Q: What does DFT-LDA give for In_Cd (site 3 of 3) in trigonal CdI2 (#164) (1 out of 12)?
A: The substitution energy E_sub is 0.52 eV.

Q: What does DFT (PBEsol) give for monoclinic ordered Hf2.5Zr0.5Ir2Cu (#12) (remark: doubtful: it relaxed to a cell whose proportions differ from the given one's by over 8%)?
A: The E_form is -0.67 eV/atom.

Q: What does r2SCAN+rVV10+SOC give for Mg3Pb4Se7 (C2/m) (remark: doubtful: it includes the strain energy of another functional's geometry)?
A: The E_form is -0.89 eV/atom.

Experiment gives undoped YVO4 (zircon, I41/amd) a band gap of 3.8 eV (single crystal, optical absorption and reflectance).
Q: What does hybrid DFT (HSE06) give for Rh substituting for Y in YVO4 (I41/amd) (1 in 6)?
A: The computed widest gap in the density of states around EF is 2.768 eV, the computed energy separation between the highest filled and lowest empty states is 2.768 eV, the total spin moment per cell is 4 Bohr magnetons and the largest local spin magnetic moment μ_spin is 2.821 Bohr magnetons.

Task: estimate the DFT (r2SCAN) result for trigonal SrSn2Te3 (#164).
Answer: atomic volume 34.5 Å3/atom

Q: What does r2SCAN+D3(BJ)-ATM give for monoclinic Ba2SrAu3O6 (#12)?
A: The atomic volume is 21.8 Å3/atom.

Experimentally, UNi2 (P63/mmc) has a volume of 14.69 Å³/atom (diffraction).
Q: What does SevenNet-0 (machine-learned potential) give for C14 Laves phase UNi2?
A: The atomic volume is 14.3 Å3/atom.

Q: What does DFT (r2SCAN) give for neutral B_i in hexagonal Ti3GaN2 (#194) (supercell size: 48 atoms, reference: pure elements)?
A: The E_form is 1.32 eV.

Task: estimate the DFT (PBEsol) result for a (100)-cut slab of Sc4Ga2O (around 8 Å in thickness, indices relative to the ordered structure's axes, outermost Sc exchanged for Lu).
Answer: electron work function 3.27 eV

Q: What does DFT (PBEsol) give for In substituting for Tl (6-fold site) in Nb2Tl5S4Br9 (C2/m) (1 in 10)?
A: The computed widest gap in the density of states around EF is 1.577 eV and the computed energy separation between the highest filled and lowest empty states is 1.577 eV.

Measurements on undoped SnS2 (4-layer polytype, P63mc) find a band gap of 2.22 eV (optical absorption).
Q: What does HISS give for Hf_Sn in 4H-SnS2 (#186) (x_Hf = 12.5%)?
A: The computed widest gap in the density of states around EF is 1.974 eV and the computed energy separation between the highest filled and lowest empty states is 1.974 eV.

Task: estimate the DFT (PBEsol) result for N substituting for O (3-fold site) in M-type GdTaO4 (C2/c) (1 in 16).
Answer: total spin moment per cell 29 Bohr magnetons and largest local spin magnetic moment μ_spin 6.874 Bohr magnetons

Task: estimate the WC result for Mn2Pd3Ag5Au (Cm).
Answer: mean density of states in a window of roughly ±0.4 eV centred on EF 0.389 states/eV per atom, spin polarization ratio near the Fermi energy -27.37 % and largest local spin magnetic moment μ_spin 4.161 Bohr magnetons

Q: What does r2SCAN+SOC give for the hexagonal ScRhAs (10-10) surface (#189) (d_slab = 17.0 Å)?
A: The mean density of states in a window of roughly ±0.2 eV centred on EF is 0.648 states/eV per atom.

Task: estimate the DFT-LDA result for Bi2O2BrI (P4mm).
Answer: hole effective mass (harmonic mean over directions) 0.685 m_0

Task: estimate the PET-MAD-S 1.6+D3(BJ) (machine-learned potential) result for orthorhombic ordered In0.5Al0.5As0.75Sb0.25 (#38).
Answer: G_VRH 28.32 GPa, Young's modulus (Voigt–Reuss–Hill average) 73.40 GPa, Poisson's ratio (Hill) 0.296 and Vickers hardness (empirical model) 4.276 GPa

Task: estimate the DFT (r2SCAN) result for neutral V_O in monoclinic Fe3H4O2F8 (#12) (34 atoms per supercell) (remark: not the ground state).
Answer: mean outward NN displacement Δr around the defect -0.635 Å and maximum displacement of a host atom from its unrelaxed position 0.670 Å

Task: estimate the DFT (PBEsol) result for a (110)-cut slab of GdPtSi (approx. thickness 7 Å, Pd instead of the outermost Pt).
Answer: net magnetic moment μ 2.36 μB per atom

Task: estimate the PET-OMat-S (machine-learned potential) result for BPSe4 (I-4).
Answer: E_form -0.09 eV/atom

Task: estimate the hybrid DFT (HSE06) result for Pd substituting for Pt in Sr5PtAg2 (P-1) (1 in 4) (remark: doubtful: it includes the strain energy of another functional's geometry).
Answer: substitution energy E_sub 0.56 eV

Q: What does DFT (r2SCAN) give for the tetragonal FePt4Ni4 (110) surface (#139) (d_slab = 11.1 Å)?
A: The average nearest-neighbor distance is 2.494 Å, the extent of the slab's atomic coordinates along the surface normal is 9.074 Å and the minimum interatomic distance is 2.456 Å.

Task: estimate the r2SCAN+rVV10 result for a neutral O vacancy in ReOCl4 (I4) (30-atom cell).
Answer: mean outward NN displacement Δr around the defect 0.795 Å and maximum displacement of a host atom from its unrelaxed position 0.795 Å

Q: What does r2SCAN+rVV10 give for the rhombohedral BaNi2Ge (11-20) surface (#166) (d_slab = 4.1 Å)?
A: The electron work function is 2.96 eV.

Task: estimate the DFT-LDA result for tetragonal Mg4AuCu (#97).
Answer: mean density of states in a window of roughly ±0.4 eV centred on EF 0.358 states/eV per atom

Q: What does HSEsol give for the tetragonal CaCo2Si2 (100) surface (#139) (d_slab = 5.8 Å)?
A: The mean density of states in a window of roughly ±0.2 eV centred on EF is 0.533 states/eV per atom.

Q: What does DFT (PBEsol) give for the monoclinic Ti2VN3 (010) surface (#11) (d_slab = 5.9 Å)?
A: The electron work function is 3.55 eV.

Task: estimate the hybrid DFT (HSE06) result for neutral V_C (site 1 of 4) in orthorhombic ordered Sn0.25Si1.25Ge0.5C (#25) (48 atoms per supercell).
Answer: mean density of states in a window of roughly ±0.4 eV centred on EF 0.064 states/eV per atom

Task: estimate the DFT (r2SCAN) result for orthorhombic Y6In5Ga (#65).
Answer: unit-cell edge length a 5.275 Å, b lattice parameter 15.82 Å, lattice constant c 7.437 Å, D_calc 6.300 g/cm³, average nearest-neighbor distance 3.189 Å and minimum interatomic distance 3.157 Å

Task: estimate the DD-r2SCANH result for neutral V_Zn in trigonal MgCdZnSe3 (#156) (54 atoms per supercell).
Answer: computed widest gap in the density of states around EF 1.905 eV and largest local spin magnetic moment μ_spin 0.261 Bohr magnetons

Task: estimate the PET-MAD-S 1.6 (machine-learned potential) result for neutral Au_Ga (5-fold site) in tetragonal Sr2ScAu4Ga3 (#115) (supercell size: 30 atoms, reference: pure elements).
Answer: E_form 0.30 eV

Q: What does hybrid DFT (HSE06) give for the (001) surface of IrBiTe (P213) (13.0 Å film) (remark: doubtful: it includes the strain energy of another functional's geometry)?
A: The surface formation energy is 0.93 J/m2.

Task: estimate the BEEF-vdW result for the (100) surface of Zr2FeSi2 (P4/mbm) (12.3 Å film).
Answer: electron work function 3.93 eV